Simulation summary

DFT (r2SCAN) predicts that a neutral vacancy on the As sublattice (V_As) (site 2 of 7) in triclinic GaIn7PAs7 (No. 1) (supercell of 32 atoms) has a mean outward shift of the defect site's first shell of neighbours of -0.090 Å and a largest shift of a host atom of 0.485 Å. DFT (r2SCAN) predicts that the (110) face of tetragonal Au4PdCa5 (No. 123) (7.5 Å thick) has a surface energy of 0.72 J/m². r2SCAN+D3(BJ) gives a Ba-on-Rb substitution (Ba_Rb) in orthorhombic PdKRbBr4 (No. 47) (1/8 substitution) a substitution energy of -2.17 eV. vdW-DF-cx predicts that neutral W on the Hf site (W_Hf) in orthorhombic IrWHf2O8 (No. 65) (supercell of 24 atoms) (remark: doubtful: the moment doesn't fit the electron count, so bands are partly filled on this k-mesh) has a net spin moment of the cell of 1.737 μB and a largest spin moment on one atom of 0.948 μB. hybrid DFT (HSE06) gives the (010) face of monoclinic Ga2Ca3Ge4 (No. 12) (4.1 Å thick) a theoretical smallest direct gap of 0.318 eV. DFT (r2SCAN) gives the (010) face of monoclinic SnAu2In2 (No. 11) (7.1 Å thick) a surface energy of 0.67 J/m². hybrid DFT (HSE06) predicts that monoclinic Mo4TaSi3 (No. 15) has a density of states within about 0.4 eV of the Fermi level of 0.472 states/eV per atom. HISS predicts that an Al-on-Si substitution (Al_Si) in monoclinic In2Na2SiS6 (No. 9) (1/4 substitution) (remark: doubtful) has a theoretical widest gap near the Fermi level of 2.104 eV. As measured, undoped In2Na2SiS6 (monoclinic, Cc) has a band gap of 3.27 eV. hybrid DFT (HSE06) gives the (100) surface of Cs4RhO4 (I4/m) (17.2 Å film) (remark: not the ground state) a theoretical band gap of 1.83 eV. r2SCAN+rVV10 predicts that neutral Ge on the Mn site (Ge_Mn) in monoclinic MnGeCl4 (No. 12) (supercell of 36 atoms) has a theoretical widest gap near the Fermi level of 2.797 eV and a theoretical gap between filled and empty levels of 2.797 eV. DFT (r2SCAN) predicts that Ni3V2O8 (Cmce) has a largest spin moment on one atom of 1.640 μB. Experimentally, it has an ordered moment of 2.4 μB (single crystal, for Ni, 0.1 K, single-crystal neutron diffraction). SOGGA predicts that the (100) face of tetragonal CuMoTi6 (No. 139) (8.6 Å thick) has a work function of 3.97 eV.